[HSE06] K2Na2SiO4 (C2/m): E_f = -1.53 eV atom⁻¹
[PET-MAD-S 1.6 (machine-learned potential)] ZnCd3S2Se2 (R3m): E_f = -0.67 eV atom⁻¹
[PBEsol+D3(BJ)] ZnSiN2 (zinc silicon nitride) (R3m) (remark: doubtful: it includes the strain energy of another functional's geometry): E_f = -0.64 eV atom⁻¹
[r²SCAN] YScSbAsO8 (I-4m2): E_f = -2.45 eV atom⁻¹
[r2SCAN+D4] CsCuSe (Cmcm): E_f = -0.81 eV atom⁻¹
[HSE06] CoAu2CuSn2 (Immm) (remark: not the ground state; doubtful): E_f = -0.08 eV atom⁻¹
[HSE06] MgCdZnTe3 (Imm2) (remark: doubtful: it includes the strain energy of another functional's geometry): E_f = -0.73 eV atom⁻¹
[r2SCAN+SOC] ordered Hg0.25Mg0.75S (R3m): E_f = -1.31 eV atom⁻¹
[AM05] Mg8Ir2MnCu (P422) (remark: not the ground state; doubtful: it includes the strain energy of another functional's geometry): E_f = -0.09 eV atom⁻¹
[MACE-MPA-0 (machine-learned potential)] Ag2Ni3Sn2 (R-3m): E_f = -0.06 eV atom⁻¹
[MS0] CdGa4Sb4S (R3m): E_f = -0.24 eV atom⁻¹
[SevenNet-l3i5 (machine-learned potential)] MgCaZn3Te5 (Imm2): E_f = -0.73 eV atom⁻¹
[MACE-MPA-0 (machine-learned potential)] Na2SiS3 (Cmc21): E_f = -1.01 eV atom⁻¹
[SevenNet-0 (machine-learned potential)] MgY2ScN (P4/mmm): E_f = -0.83 eV atom⁻¹
[LDA] GaAl2In2BAs6 (Cm) (remark: doubtful: it includes the strain energy of another functional's geometry): E_f = -0.17 eV atom⁻¹
[LDA] TiTaV2Ge2 (P4mm): E_f = -0.53 eV atom⁻¹
[AM05] Li2YLuSeS3 (Pm): E_f = -1.76 eV atom⁻¹
[HSE06] Cu2AlSi (Fm-3m): E_f = 0.16 eV atom⁻¹
[r²SCAN] GeSi5C6 (Pmm2): E_f = -0.24 eV atom⁻¹
[PBEsol] NbRhPb (F-43m): E_f = -0.15 eV atom⁻¹
[r²SCAN] ordered ZnS0.4Se0.4Te0.2 (R3m): E_f = -0.81 eV atom⁻¹
[r²SCAN] Rb2YScS4 (P-3m1): E_f = -2.08 eV atom⁻¹
[RPA@r2SCAN] Nb3Ir (Pm-3n): E_f = -0.45 eV atom⁻¹
[PBEsol] TaV2Ru3Co3Pt3 (P-1): E_f = -0.35 eV atom⁻¹
[AM05] Pb3Ge2Sn (Imm2): E_f = 0.26 eV atom⁻¹
[HSE06] CdSbAs (P3m1): E_f = 0.07 eV atom⁻¹
[r²SCAN] NbCuAg (P63/mmc): E_f = 0.15 eV atom⁻¹
[mBEEF] MgRh5 (R32): E_f = -0.15 eV atom⁻¹
[LDA] NaAlTe2 (C2): E_f = -0.56 eV atom⁻¹
[LDA] KSnAs (P3m1): E_f = -0.41 eV atom⁻¹
[PBEsol] LiNa2CuO2 (I4/mmm): E_f = -1.22 eV atom⁻¹
[r²SCAN] CsBr3 (cesium tribromide) (P-1): E_f = -1.20 eV atom⁻¹; vs lab value: CsBr3 (Pnma): formation enthalpy = -432.6 kJ/mol (298.15 K, National Bureau of Standards evaluation of measurements)